Calculated properties

DFT (LDA) run on CsKSeF6 (space group P312), neutral Li interstitial, 27-atom cell finished: calculated widest gap near the Fermi level = 2.878 eV, calculated gap between filled and empty levels = 0.017 eV
hybrid DFT (HSE06) run on S1 Se1 Zn2 (space group Pmm2, no. 25) finished: calculated widest gap near the Fermi level = 2.772 eV, calculated gap between filled and empty levels = 2.772 eV
MS-PBEl run on Br4 Li2 Mn1 (space group Cmmm, no. 65), substitutional Cl impurity at the Br site (5-fold site), 1 of 16 replaced finished: calculated widest gap near the Fermi level = 2.728 eV, calculated gap between filled and empty levels = 2.728 eV
DFT (r2SCAN) run on scandium sesquisulfide (Sc2S3) (space group R-3c, no. 167), substitutional In impurity at the Sc site, 1 of 16 replaced finished: calculated widest gap near the Fermi level = 1.762 eV, calculated gap between filled and empty levels = 1.762 eV [experiment: Sc2S3 (Fddd): optical gap 2.53 eV (at an unstated temperature, by diffuse reflectance, on a powder)]
DD-RSH-CAM run on F5 K1 Rb4 (space group Immm, no. 71) finished: calculated widest gap near the Fermi level = 11.99 eV, calculated gap between filled and empty levels = 11.99 eV
hybrid DFT (HSE06) run on Br1 Cl6 Cs2 Cu1 (space group I4/mmm, no. 139), substitutional I impurity at the Br site, 1 of 4 replaced finished: calculated widest gap near the Fermi level = 1.432 eV
GW (G₀W₀@r2SCAN) run on Rh2O3(II)-type aluminium oxide finished: calculated widest gap near the Fermi level = 8.652 eV, calculated gap between filled and empty levels = 8.652 eV [experiment: Al2O3 (phase not stated): band gap 8.8 eV (direct)]
hybrid DFT (HSE06) run on Ca1 Rb2 Se4 Th1 (space group P2/m, no. 10), substitutional Ce impurity at the Th site, 1 of 4 replaced finished: calculated widest gap near the Fermi level = 2.021 eV, calculated gap between filled and empty levels = 2.021 eV
GW (G₀W₀@r2SCAN) run on Cl2 H2 Mo1 O3 (space group Pmn21, no. 31), substitutional Ta impurity at the Mo site, 1 of 4 replaced (remark: doubtful) finished: calculated widest gap near the Fermi level = 2.405 eV
r2SCAN+rVV10 run on S1 Te7 W4 (space group Cm, no. 8), neutral interstitial S, 24-atom simulation cell finished: calculated widest gap near the Fermi level = 0.249 eV, calculated gap between filled and empty levels = 0.249 eV
hybrid DFT (HSE06) run on CdZn7S6Te2 (space group P3m1) finished: calculated widest gap near the Fermi level = 1.148 eV, calculated gap between filled and empty levels = 1.148 eV
hybrid DFT (HSE06) run on Ca2 Li1 O6 Re1 (space group C2/m, no. 12), neutral O vacancy (2-fold site), 40-atom simulation cell finished: calculated widest gap near the Fermi level = 1.947 eV, calculated gap between filled and empty levels = 0.148 eV, net spin moment of the cell = 2 μB, largest spin moment on one atom = 0.441 μB
RS-DDH+SOC run on Pb8Se3Te5 (space group Pmm2) finished: calculated widest gap near the Fermi level = 0.258 eV, calculated gap between filled and empty levels = 0.258 eV
hybrid DFT (HSE06) run on Cd1 Mg2 O8 Zn5 (space group R3m, no. 160), neutral interstitial Cd, 48-atom simulation cell finished: calculated widest gap near the Fermi level = 1.657 eV, calculated gap between filled and empty levels = 1.657 eV
hybrid DFT (HSE06) run on Ag3 S3 Se1 V1 (space group R3m, no. 160), neutral Ag vacancy, 32-atom simulation cell finished: calculated widest gap near the Fermi level = 1.556 eV, calculated gap between filled and empty levels = 0.000 eV
DFT (r2SCAN) run on Pb6SSe2Te3 (space group P1) finished: calculated widest gap near the Fermi level = 0.719 eV, calculated gap between filled and empty levels = 0.719 eV